r2SCAN+U+rVV10 run on Be₂MnO₃ (space group Pca2₁) finished: atomic volume = 8.6 Å^3/atom
r²SCAN run on YMnGa (space group Amm2) finished: formation energy from the elements = -0.46 eV/atom
r²SCAN run on NaAgHg₂F₆ (space group R3) finished: net magnetic moment μ = 0.00 Bohr magnetons per atom
r2SCAN+rVV10 run on Na₂CaBi₂O₅ (space group P1) finished: net magnetic moment μ = 0.00 Bohr magnetons per atom
r2SCAN fit to orders, mean field run on MnPtF₆ (space group R-3), transition: Néel finished: T_N^MF (total-energy mapping) = 53 K
HSE run on ZrTaS₃ (space group P6₃22) finished: computed bandgap = 0.15 eV
r²SCAN run on pyrolusite (MnO₂) finished: maximum local magnetic moment = 2.39 Bohr magnetons, magnetization = 0.00 T, energy gain of the FM state over the most stable alternative spin configuration = -58.8 meV per magnetic atom [experiment: ordered moment 2.34 μB (for Mn)]
HSE run on Hf₃Ta₂O₁₁ (space group P2₁/c) finished: atomic volume = 10.4 Å^3/atom
r²SCAN run on CaAlAcO₄ (space group I4mm) finished: atomic volume = 12.8 Å^3/atom
r2SCAN+rVV10 run on Zr₂TiS₆ (space group P-31m) finished: atomic volume = 21.7 Å^3/atom
r2SCAN+rVV10 run on Mg₅ZnAs₄ (space group Pm) finished: atomic volume = 20.4 Å^3/atom
DFT-LDA run on NaCu₃S₂ (space group P-42m), compare: mixture finished: DFT-LDA atomic volume = 19.34 Å^3/atom, formation energy in the local density approximation = -0.364 eV/atom
r²SCAN run on epsilon-FeO(OH) finished: atomic volume = 8.2 Å^3/atom [experiment: volume 8.19 Å³/atom (diffraction)]
GGA-PBE run on L21 ScPd₂Al finished: shear modulus = 39.3 GPa, Young's modulus = 107 GPa
HSE run on HgSiO₃ (space group Pnma) finished: computed bandgap = 4.27 eV
DD-RSH-CAM with spin-orbit coupling run on HgHfCl₆ (space group R-3) finished: computed minimum direct energy gap less the fundamental gap with the dielectric-dependent range-separated hybrid DD-RSH-CAM = 0.00 eV
r²SCAN run on HfTa₃O₆ (space group R-3) finished: density ρ = 9.77 g cm⁻³, ΔE vs. competing phases = 2 meV/atom, cohesive energy per atom = 7.61 eV/atom
r²SCAN run on UN (space group R-3m) finished: maximum local magnetic moment = 1.55 Bohr magnetons, magnetization = 0.00 T, magnitude of the spin polarisation P at the Fermi energy = 0.0 %, energy gain of the FM state over the most stable alternative spin configuration = -16.6 meV per magnetic atom [experiment: UN (NaCl type): ordered moment 0.75 μB (for U)]
r2SCAN+rVV10 run on LuAuSe2 (space group R-3m) finished: atomic volume = 28.0 Å^3/atom
r²SCAN run on Li₂TlBr₂Cl (space group P-4m2) finished: net magnetic moment μ = 0.00 Bohr magnetons per atom
r²SCAN run on Cr₂AsO₆ (space group P312) finished: formation energy from the elements = -1.86 eV/atom
HSE run on Sr₂HgSn (space group Fm-3m) finished: computed bandgap = 0.50 eV
HSE run on ScCmO₃ (space group Pnma) finished: computed bandgap = 5.72 eV
HSE run on NiMnI₂ (space group P-4m2) finished: computed bandgap = 1.65 eV